Task: estimate the r²SCAN result for InLiZn (P63/mmc).
Answer: share of sunlight that a flat surface absorbs 27 %, plasmonic quality −ε1/ε2 at 300 nm 2.20, reflectance at 300 nm 78 %, transmittance of daylight through a film 10 nm thick 16 % and contrast of the reflectance between polarisations at 300 nm 6 points

Q: What does r2SCAN+rVV10 give for Ca3In4N2 (I4/mmm)?
A: The density is 5.35 g/cm³, the energy above competing phases is 82 meV/atom, the cohesive energy is 3.59 eV/atom and the states at Fermi level is 0.24 per eV per atom.

Task: estimate the HSE06 result for Sr2CdAs2 (Cmc21).
Answer: computed band gap 1.19 eV

Q: What does DD-r2SCANH with spin-orbit coupling give for Cs2Pb2O3 (I213)?
A: The excess of the least direct gap over the band gap by DD-r2SCANH is 0.00 eV.

Q: What does r2SCAN+rVV10 give for H6Mg2Rh (Fm-3m)?
A: The highest vibration at Γ, without the longitudinal shift is 1823 cm⁻¹ and the lowest optical vibration is -71 cm⁻¹.

Task: estimate the r²SCAN result for Mg3Br5F (P31m).
Answer: magnetic moment 0.00 μB/atom

Q: What does r²SCAN give for Tb3InN (Pm-3m)?
A: The density is 8.96 g/cm³, the energy above competing phases is -110 meV/atom and the states at Fermi level is 0.36 per eV per atom.

Task: estimate the r2SCAN+rVV10 result for LiSbS2 (P21/m).
Answer: formation energy -0.78 eV/atom

Task: estimate the r2SCAN+rVV10 result for GeK4Se4 (Pnma).
Answer: formation energy -1.16 eV/atom

Q: What does r²SCAN give for barium tellurite (BaTeO3) (C2/c)?
A: The volume is 18.9 Å³/atom.
When BaTeO3 (P21/m) is measured, the volume is 18.76 Å³/atom (diffraction).

Q: What does r2SCAN, of the electrons alone, at long wavelengths give for potassium metasilicate (K2SiO3) (Cmcm)?
A: The refractive index is 1.542 and the birefringence is 0.021.
When K2SiO3 (phase not stated) is measured, the refractive index is 1.528 (at 589 nm, greatest principal value, 298 K).

Task: estimate the r2SCAN+rVV10 result for potassium chlorite (KClO2) (Cmcm).
Answer: density 2.58 g/cm³, energy above competing phases 336 meV/atom and cohesive energy 2.82 eV/atom